Calculated properties

AlB2-type MgB$_{2}$ (#191)
functional: PBEsol
energy of formation: -0.14 eV per atom
experiment: formation enthalpy = -13.3 kcal/mol (298 K)

zinc-blende ZnSe (F-43m)
functional: PBE
mean electron mass: 0.09 electron masses
experiment: electron mass = 0.16 m_e (298 K, density-of-states)

rock-salt HfC, under biaxial strain of +0.5% in the (110) plane
functional: PBEsol
density: 12.84 g/cm³
mean distance to the nearest neighbour: 2.306 Å
shortest distance from C to its first shell of neighbours: 2.306 Å
longest distance from C to its first shell of neighbours: 2.315 Å
strain normal to the (110) plane: -0.247 %
experiment: unstrained HfC (Fm-3m): density = 12.6 g/cm³ (298 K)

merenskyite (PdTe$_{2}$)
functional: r2SCAN
density of states within about 0.2 eV of the Fermi level: 0.455 states/eV per atom
mean Fermi velocity: 6.500 10⁵ m/s
Drude plasma energy (mean over directions): 5.287 eV
Drude plasma energy (in the basal plane): 5.442 eV
Drude plasma energy (along c): 4.963 eV
resistivity times mean free path, ρλ (mean over directions): 14.19 10⁻¹⁶ Ω m²
experiment: plasma energy = 4.5 eV (roughly, in the basal plane, at a low temperature, from the optical conductivity's spectral weight, on a single crystal), plasma energy = 4.5 eV (in the basal plane, 10 K, infrared reflectivity)

Hf$_{2}$TaN$_{3}$ (#187)
functional: PBEsol
density of states within about 0.2 eV of the Fermi level: 0.572 states/eV per atom
Drude plasma energy (mean over directions): 4.307 eV
Drude plasma energy (in the basal plane): 4.685 eV
Drude plasma energy (along c): 3.428 eV
resistivity times mean free path, ρλ (mean over directions): 10.35 10⁻¹⁶ Ω m²
resistivity times mean free path, ρλ (in the basal plane): 8.284 10⁻¹⁶ Ω m²

cubic BAs (#216), +3% [111] uniaxial strain
functional: SCAN
volume: 14.0 Å³ per atom
experiment: unstrained BAs (F-43m): volume = 13.63 Å³/atom (diffraction)

Hf2Pd (I4/mmm), -0.5% biaxial strain in the (001) plane
functional: r2SCAN
remark: without LO-TO splitting
top optical phonon: 173 cm⁻¹

antiperovskite Sr3SnO (Pm-3m)
functional: PBEsol
shear modulus (Hill average): 39.19 GPa
Young's modulus (Hill average): 92.75 GPa
elastic constant C11: 97.70 GPa
elastic constant C12: 24.36 GPa
elastic constant C44: 40.97 GPa
highest zone-centre vibration of the computed cell: 326.2 cm⁻¹

GaAs, shear strain of +1.5% between the [110] and [001] directions
functional: PBE+D3
remark: doubtful: the gap is so narrow that the bands may be inverted
hole mass (harmonic mean over directions): 0.044 m_e
experiment: unstrained GaAs (zincblende, F-43m): hole mass = 0.47 m_e (300 K)

HfTi$_{3}$CN$_{3}$ (#99)
functional: GFN1-xTB (tight binding)
volume: 9.7 Å³ per atom

AlBAs$_{2}$ (#160)
functional: PET-OMat-S (machine-learned potential)
volume: 18.7 Å³ per atom

CdCl$_{2}$ (#166), +1.6% [11$\bar{2}$0] uniaxial strain
functional: HSE06@PBE
calculated smallest direct gap: 4.848 eV
experiment: unstrained CdCl2 (R-3m): band gap = 6.4 eV (single crystal, near-normal-incidence reflectance)

Ti$_{2}$CAl MAX phase
functional: r2SCAN
energy of formation: -0.83 eV per atom

CsCdBr3 (P63/mmc)
functional: HSE06@PBE
calculated smallest direct gap: 4.024 eV
experiment: optical gap = 4.1 eV (experimental value quoted from earlier work)

Al$_{3}$As$_{2}$Sb (#119)
functional: PBEsol
remark: doubtful
mean electron mass: 0.33 electron masses

AgNaBr$_{2}$ (#123)
functional: AM05
remark: doubtful: it includes the strain energy of another functional's geometry
energy of mixing from AgBr and NaBr in the Fm-3m structure: 4.171 meV/atom